Sr3CdPtO6 (space group R-3c), on the lattice of Sr3MgPtO6 / DFT (PBE) / mean distance to the nearest neighbour 2.197 Å / mean distance from the Cd site to its 6 nearest neighbours 2.323 Å
Ag1 Bi1 Li2 (space group #63) / DFT (PBE) (remark: doubtful: the gap is so narrow that the bands may be crossed or inverted) / calculated band gap 0.14 eV
Mg4 N4 Re1 (space group #215), ε_biax = +1.5% in the (001) plane / DFT (PBEsol) / density 4.938 g/cm³ / mean distance to the nearest neighbour 2.077 Å / shortest distance from Mg to its first shell of neighbours 2.123 Å / longest distance from Mg to its first shell of neighbours 2.445 Å / strain normal to the (001) plane -0.929 %
Ga1 O3 Y1 (space group #12) / DFT (PBEsol) / lowest optical phonon at the zone centre (negative if imaginary) -48.16 cm⁻¹ / mean electronic relative permittivity 4.288 / long-wavelength refractive index (mean over directions) 2.071
P1 Ta1 (space group #109), uniaxial strain ∥ [100]: -4.5% / DFT (PBE) (remark: without LO-TO splitting) / top optical phonon 407 cm⁻¹ [expt.: unstrained P1 Ta1 (I41md): highest zone-centre phonon = 411 cm⁻¹ (single crystal, Raman at room temperature)]
C4 Nb1 Ta2 V1 (space group #25), uniaxially strained by -2.25% along [100], zero transverse strain / r2SCAN meta-GGA (remark: doubtful: the average over energy may be far from the value at the Fermi level itself, and can even change the other way) / density of states within about 0.2 eV of the Fermi level 0.388 states/eV per atom
GeSiO4 (space group Fmmm), at 12 GPa / r2SCANh / calculated band gap 5.93 eV
Pd2Si (space group P63/mmc), at 10 GPa / DFT (PBEsol) / calculated band gap 0.00 eV [expt.: Pd2Si (P-62m) at ambient pressure: band gap = 0 eV (a metal, no gap)]
Ba2TiPbO6 (space group Amm2), -0.75% biaxial strain in the (001) plane / LAK / calculated smallest direct gap 1.694 eV
TaNbC2 (space group C2/m), R-3m order / PET-MAD-S 1.6 (machine-learned potential) / energy relative to the Cm order 0.530 meV/atom
Mo1 Re1 Se4 (space group #187) / DFT (PBE) (remark: doubtful: it includes the strain energy of another functional's geometry) / energy of formation -0.32 eV per atom
Fe2 Hg1 S4 (space group #227) / DFT-LDA / net moment 0.26 μB per atom
Er1 Nb1 (space group #187), using the ErHf cell parameters / DFT (PBEsol) / net moment 1.30 μB per atom
Ba1 S2 Sn1 (space group #166) / DFT (PBE) / bulk modulus 48 GPa
Gd1 Tl1 Zn1 (space group #194) / PBEsol+U / largest spin moment on one atom 7.016 μB
Hf1 O4 Ti1 (space group #123) / SevenNet-0 (machine-learned potential) / volume 10.1 Å³ per atom
C2 Ge2 Pb1 Si3 (space group #156) / GFN1-xTB (tight binding) / density of states within about 0.2 eV of the Fermi level 0.067 states/eV per atom
Ba1 C1 Cd2 Se1 (space group #156), ε_biax = +2% in the (0001) plane / PBE0 / calculated band gap 1.17 eV
Hg1 Mg1 Se2 (space group #160), ε_biax = +1.6% in the (0001) plane / MACE-MPA-0 (machine-learned potential) (remark: without LO-TO splitting) / top optical phonon 257 cm⁻¹
O4 Ta1 Y1 (space group #115) / DFT (PBEsol) / calculated smallest direct gap 2.793 eV [expt.: O4 Ta1 Y1 (C2/c): band gap = 5.0 eV (transmittance)]
Al2 N1 P1 (space group #160), ε_biax = +1% in the (0001) plane / PBE+D3(BJ) / strain normal to the (0001) plane -0.419 %
Ag2 H2 O1 Te1 (space group #6) / DFT (PBEsol) / volume 16.0 Å³ per atom
Al1 Ga1 Mg1 O4 (space group #160) / DFT (PBE) / static permittivity 14.1
Ge4Se3Te (space group Pm) / DFT-LDA (remark: doubtful: it relaxed to a cell whose proportions differ from the given one's by over 8%) / energy of formation -0.16 eV per atom